First-principles data

| Formula | Space group | System | Theory | Remark | Magnetization M [μ_B/atom] | expt. |
|---|---|---|---|---|---|---|
| tetragonal Fe₃Ni₂ | P4/mmm | under biaxial strain of +1.5% in the (100) plane, other dimensions fixed | DFT (PBE) | - | 1.83 | unstrained Fe0.6Ni0.4 (alloy, Fm-3m): saturation moment per atom 1.78 μB (magnetisation) |
| orthorhombic Fe₆Co₅Ni | Pmmm | - | DFT (PBE) | - | 2.14 | - |
| rhombohedral NiO | R-3m | - | MS2 | - | 0.00 | - |
| Mo4MnFeB4 | P4/m | - | DFT (r2SCAN) | - | 0.48 | - |
| Ag4CrF7 | F-43m | - | DFT (r2SCAN) | - | 0.25 | - |
| trigonal Ni₂AsBr | P3m1 | pressurized to 4 GPa | DFT (r2SCAN) | - | 0.37 | - |
| monoclinic MoV₃Se₈ | C2/m | - | TPSS | - | 0.40 | - |
| tetragonal Fe₇Co₄Pt₃ | P4/mmm | - | RPBE | - | 2.02 | - |
| tetragonal Sc₂MnIr₅B₂ | P4/mbm | - | DFT (PBE) | - | 0.00 | saturation moment per atom 0.12 μB (approximate) |
| AgCrSe2 | R3m | spins ferromagnetic | mBJ | - | 0.75 | AgCrSe2 (hexagonal delafossite-type, polar R3m): saturation moment per atom 0.7 μB (single crystal, in a saturating field, pulsed-field magnetization) |
| cubic Ru₇Co | Im-3m | at the lattice parameters of Fe₇Co | DFT (PBEsol) | - | 0.19 | - |
| Li2OsFeN6 | R-3 | at 16 GPa | DFT (LDA) | - | 0.00 | - |
| cubic CoFe | Pm-3m | +2% [111] uniaxial strain | DFT (LDA) | - | 2.15 | unstrained CoFe (ordered CsCl type, Pm-3m): saturation moment per atom 2.5 μB (298 K, atomically ordered, approximate value) |
| orthorhombic FeCo₃ | Cmmm | +2.4% equibiaxial strain in (001) | DFT (PBEsol) | - | 1.88 | - |
| alpha-Mn₃O₄ | - | +1% equibiaxial strain in (100) | DFT (PBEsol) | not the ground state | 1.84 | unstrained Mn3O4 (body-centred tetragonal, I41/amd): saturation moment per atom 0.264 μB (0 K) |
| orthorhombic Pd₃Au₂CoSn₂ | Pmm2 | - | DFT (PBEsol) | not the ground state | 0.18 | - |
| orthorhombic FeCdIn₈ | C222 | sheared by +1.8% between the [010] and [100] axes | WC | - | 0.19 | - |
| triclinic Nb₂Mn₄FeCo | P1 | - | DFT (PBE) | - | 0.62 | - |
| tetragonal perovskite SrRuO₃ | I4/mcm | +1% [110] uniaxial strain | DFT (PBE) | - | 0.38 | unstrained SrRuO3 (GdFeO3-type orthorhombic perovskite, Pnma): saturation moment per atom 0.32 μB (approximate) |
| MnZn | Pm-3m | - | DFT (r2SCAN) | - | 1.91 | - |
| monoclinic VCl₂ | C2/m | - | vdW-DF-cx+U | - | 0.00 | - |
| trigonal VPtSSe₃ | P3m1 | -1.6% equibiaxial strain in (0001) | DFT (LDA) | - | 0.18 | - |
| RbCuMnN2 | P-4m2 | at 6 GPa | DFT (LDA) | - | 0.47 | - |
| hexagonal Gd₃Fe₁₁Si₄ | P6/mmm | - | PBE+U | - | 0.13 | - |